PBE predicts that a (10-10)-oriented surface of tungsten mononitride (WN) (P6₃/mmc, No. 194) (film 4.9 angstroms in thickness) has a computed energy band gap of 0.00 eV.

PBE0@PBE gives the (110) surface of chalcopyrite AgGaS2 (I-42d) (6.0 Å film) a computed energy band gap of 3.77 eV. As measured, bulk AgGaS2 (I-42d) has a band gap of 2.64 eV (300 K, direct, absorption).

HSE06 predicts that a (11-20)-oriented surface of ordered Sc₀.₅Ga₀.₅N (P3m1, No. 156) (film 10.2 angstroms in thickness) has a computed energy band gap of 2.90 eV.

PBE+D4 gives the (10-10) surface of InGaS3 (R32) (3.7 Å film) a computed energy band gap of 1.73 eV. In experiments on bulk InGaS3 (P61), the band gap is 2.73 eV (imaging spectroscopic ellipsometry).

PW91 predicts that a (11-20)-oriented surface of IrMo (P-6m2, No. 187) (film 6.9 angstroms in thickness) has a computed energy band gap of 0.00 eV. In the lab, bulk IrMo (Pmma) shows a band gap of 0 eV (a metal, no gap).

PBE gives a (110)-oriented surface of NbTiGe₄ (F222, No. 22) (film 4.3 angstroms in thickness) a computed energy band gap of 0.00 eV.

WC predicts that a (100)-oriented surface of ordered PbSe₀.₈Te₀.₂ (C2/m, No. 12) (film 12.6 angstroms in thickness) has a computed energy band gap of 0.58 eV.

PBEsol predicts that a (10-10)-oriented surface of epsilon-tantalum nitride (P-62m, No. 189) (film 16.5 angstroms in thickness) has a computed energy band gap of 0.00 eV. Experimentally, bulk TaN (ε, hexagonal, P-62m) has a band gap of 0 eV (a metal, no gap).

mBJ predicts that AlGa₂InO₆ (R3, No. 146) has a computed energy band gap of 4.68 eV.

HSE06 predicts that a (110)-oriented surface of zinc-blende aluminum nitride (film 6.2 angstroms in thickness) has a computed energy band gap of 3.72 eV. In the lab, bulk AlN (zinc blende, F-43m) shows a band gap of 5.34 eV (indirect).

HSE06@PBE gives a (110)-oriented surface of ordered Ge₀.₅Si₀.₅O₂ (I4₁md, No. 109) (film 8.6 angstroms in thickness) a computed energy band gap of 4.79 eV.

HSE06@PBE gives CdHg₂Te₃ (C2, No. 5) a computed energy band gap of 1.10 eV.

PBE gives the (100) surface of Ga4AlP2As3 (I-4m2) (7.9 Å film) a computed energy band gap of 1.06 eV.

SCAN gives a (10-10)-oriented surface of hexagonal lithium zinc antimonide (P6₃mc, No. 186) (film 3.9 angstroms in thickness) a computed energy band gap of 0.00 eV.

PBEsol gives a (11-20)-oriented surface of Ge₅Si₂C (P3m1, No. 156) (film 7.5 angstroms in thickness) a computed energy band gap of 0.42 eV.

GW (G₀W₀@PBE) gives TiKRbCl₆ (F-43m, No. 216) a computed energy band gap of 4.71 eV.

PBEsol gives a (001)-oriented surface of germanium (Ge) (5.7-Å-thick slab passivated with hydrogen) a computed energy band gap of 1.83 eV.

rSCAN predicts that a (11-20)-oriented surface of Mg₂SrN₂ (P-3m1, No. 164) (film 5.5 angstroms in thickness) has a computed energy band gap of 0.39 eV.

HSE06@PBE gives the (11-20) surface of Zn2SSe (R3m) (5.8 Å film) a computed energy band gap of 3.14 eV.

PBE0@PBE predicts that Al₄BAs₅ (Imm2, No. 44) has a computed energy band gap of 2.26 eV.

HSE06 gives a (110)-oriented surface of SC16 gallium arsenide (Pa-3, No. 205) (film 9.7 angstroms in thickness) a computed energy band gap of 0.93 eV. In the lab, GaAs (phase not stated) shows a band gap of 1.5 eV (single crystal, (110) face, n-type, tunneling gap at clean surface region, scanning tunneling spectroscopy).

WC gives Al₄Ni₃Pt (P4/mmm, No. 123) a computed energy band gap of 0.00 eV.

HSE06@PBE gives a 2D slab of AlInS₃ (Cm, No. 8) (1L) a computed energy band gap of 2.17 eV.

HSE06 predicts that a 2D slab of antimony telluride (Sb₂Te₃) (R-3m, No. 166) (1L) has a computed energy band gap of 1.02 eV. In the lab, bulk Sb2Te3 (layered quintuple-layer structure, R-3m) shows a band gap of 0.2 eV (scanning tunneling spectroscopy).

PBE+D3(BJ) predicts that a (10-10)-oriented surface of cinnabar-type cadmium telluride (film 5.2 angstroms in thickness) has a computed energy band gap of 0.67 eV. In the lab, bulk CdTe (F-43m) shows a band gap of 1.45 eV (298 K).

HSE03 predicts that a 2D slab of SnTiHf₂S₈ (Pm, No. 6) (1L) has a computed energy band gap of 1.29 eV.

HSE06@PBE predicts that a (100)-oriented surface of Al₃PAs₂ (I-4m2, No. 119) (film 9.9 angstroms in thickness) has a computed energy band gap of 1.46 eV.

PBE0@PBE predicts that a 2D slab of Ga₂AlIn₃S₃Se₃ (Cm, No. 8) (2-layer) has a computed energy band gap of 2.73 eV.

PBE+D3 predicts that sulfur (S) (P3₂21, No. 154) has a computed energy band gap of 1.65 eV. In the lab, S (Fddd) shows a band gap of 2.6 eV (300 K).

PBEsol gives a (100)-oriented surface of nickel disilicide (NiSi₂) (I4/mcm, No. 140) (film 8.2 angstroms in thickness) a computed energy band gap of 0.00 eV.

PBE gives a (11-20)-oriented surface of AgLiH₃ (R3c, No. 161) (film 7.5 angstroms in thickness) a computed energy band gap of 0.00 eV.

PBEsol gives a (11-20)-oriented surface of barium disilicide (BaSi₂) (P6/mmm, No. 191) (film 8.2 angstroms in thickness) a computed energy band gap of 0.00 eV. When bulk BaSi2 (phase not stated) is measured, the band gap is 1.3 eV (approximate value).